Crystal  Symmetry  System  Method  Remark  Result  expt.
WMoSe4  Pmma  +1% biaxial strain in the (100) plane  PBE+D3(BJ)  -  volume per atom 20.1 A^3/atom  -
rhombohedral lanthanum oxyfluoride  -  -  HSE06  -  calculated bandgap 6.02 eV  -
PbGeCSe  R3m  at 2 GPa  r2SCAN  -  a-axis length 3.698 Å; unit cell dimension c 24.07 Å; theoretical density 6.479 g cm⁻³; average nearest-neighbor distance 2.131 Å; average distance from the Ge site to the atoms in its nearest-neighbour shell 1.817 Å  -
NaSrIn3P4  P-43m  -  HSE06@PBE  -  calculated minimum direct energy gap 0.852 eV  -
YHfCoNi  Pmc21  -  TPSS  -  mean density of states in a window of roughly ±0.2 eV centred on E_F 0.771 states/eV per atom  -
Ge3SSeTe  Cm  +2.4% uniaxial strain along [001]  PBE  -  calculated minimum direct energy gap 0.186 eV  -
potassium tetrafluorobromate (KBrF4)  I4/mcm  -  r2SCAN+D3(BJ)  doubtful: it includes the strain energy of another functional's geometry  formation energy from the elements -1.79 eV/atom  formation enthalpy = -967.4 kJ/mol (quoted from Shagalov's 2010 dissertation)
ordered InP0.75Sb0.25  P3m1  -  PET-OMat-S (machine-learned potential)  without LO-TO splitting  maximum zone-center phonon frequency (no LO-TO splitting) 301 cm⁻¹  -
Hf2Ti2VN5  C2/m  +2% biaxial strain in the (001) plane  MACE-MPA-0 (machine-learned potential)  -  volume per atom 10.7 A^3/atom  -
defect chalcopyrite mercury thiogallate  -  +1.5% biaxial strain in the (001) plane  PBEsol  -  E(ε) − E(0) 1.290 meV per atom; mean biaxial stress (tension positive) 0.681 GPa  -
PdIn2Sn2  I4mm  -  optB88-vdW  -  calculated bandgap 0.00 eV  -
In2PAs  P-4m2  -  revPBE+D3(BJ)  -  softest optical mode frequency at q = 0 (negative if unstable) 50.42 cm⁻¹  -